DFT results

PBE+D3(BJ) predicts that GaBNP (P-6m2) (+1% biaxial strain in the (0001) plane, other dimensions held) has a calculated bandgap energy of 0.87 eV.
GGA-PBEsol predicts that Hf2SnO6 (P-3m1) (at 2.5 GPa) has a calculated bandgap energy of 2.72 eV.
Experiment gives unstrained HgTe (zincblende, F-43m) a band gap of 0.0 eV (298 K, zero-gap, direct). PW91 gives zinc-blende HgTe (+2.4% uniaxial strain along [001]) a calculated bandgap energy of 0.00 eV.
PBE+rVV10L predicts that Fe3Ge (Pm-3m) has a calculated bandgap energy of 0.00 eV.
GGA-PBEsol predicts that LiLaCdSb2 (Pmmm) (at 5 GPa) has a calculated bandgap energy of 0.00 eV.
HSE06@PBE gives ordered Ga0.5Al0.5N (P3m1) (+1.5% biaxial strain in the (0001) plane, other dimensions held) a calculated bandgap energy of 3.76 eV.
GGA-PBE predicts that hexagonal perovskite RbNiCl3 (-2.25% biaxial strain in the (0001) plane, other dimensions held) has a calculated bandgap energy of 1.10 eV.
GGA-PBE predicts that a 2D slab of SnMoS4 has a calculated bandgap energy of 0.20 eV.
GGA-PBEsol predicts that ordered Sn0.25Ge0.75 (P6_3mc) (-0.5% biaxial strain in the (0001) plane) has a calculated bandgap energy of 0.00 eV.
DFT-LDA predicts that orthorhombic NiGe (Pnma) (+2% uniaxial strain along [010], other dimensions held) has a calculated bandgap energy of 0.00 eV.
HSE06@PBE predicts that ordered Hf0.5Zr0.5O2 (P2_1) (+3% biaxial strain in the (010) plane) has a calculated bandgap energy of 6.05 eV.
In experiments on Mg0.25Zn0.75O (alloy, P63mc), the band gap is 3.83 eV (film, optical absorption). HSE06@PBE gives ordered Mg0.25Zn0.75O (P3m1) (+2% uniaxial strain along [0001]) a calculated bandgap energy of 2.93 eV.
Experiment gives InSb0.5As0.5 (alloy, zinc blende, F-43m) a band gap of 0.11 eV (film, 5 K, magneto-infrared transmission). HSE predicts that ordered InSb0.5As0.5 (P3m1) has a calculated bandgap energy of 0.00 eV.
r2SCAN+D3(BJ) gives SnPtSe4 (P2/m) (+1% biaxial strain in the (100) plane, other dimensions held) a calculated bandgap energy of 0.49 eV.
As measured, TaN (ε, hexagonal B35) has a band gap of 0 eV (a metal, no gap). SCAN predicts that θ-TaN (P-6m2) has a calculated bandgap energy of 0.00 eV.
HSE06@PBE predicts that InGaSTe (Pmn21) (-1.5% uniaxial strain along [100]) (remark: doubtful) has a calculated bandgap energy of 1.16 eV.
PBE+D3 gives Bi5SbSe6 (P3m1) a calculated bandgap energy of 0.00 eV.
HSE03 predicts that BaCaTi2O6 (I-42m) (+3.6% biaxial strain in the (100) plane, other dimensions held) has a calculated bandgap energy of 3.07 eV.
GGA-PBEsol predicts that Na3LiZn2S4 (Imm2) (at 5 GPa) has a calculated bandgap energy of 1.71 eV.
DFT-LDA predicts that PbSnSeTe (P4/mmm) (at 3 GPa) has a calculated bandgap energy of 0.00 eV.
HSE06@PBE predicts that ZnSO4 (Pnma) (-0.8% uniaxial strain along [010]) (remark: doubtful: the cell may not be fully relaxed) has a calculated bandgap energy of 6.15 eV.
r²SCAN gives scheelite-type ThGeO4 (+1.5% biaxial strain in the (001) plane) a calculated bandgap energy of 4.70 eV.
GGA-PBEsol gives Ti3SnO8 (C2/m) a calculated bandgap energy of 1.74 eV.
PBE0@PBE predicts that hexagonal YAlO3 has a calculated bandgap energy of 5.97 eV.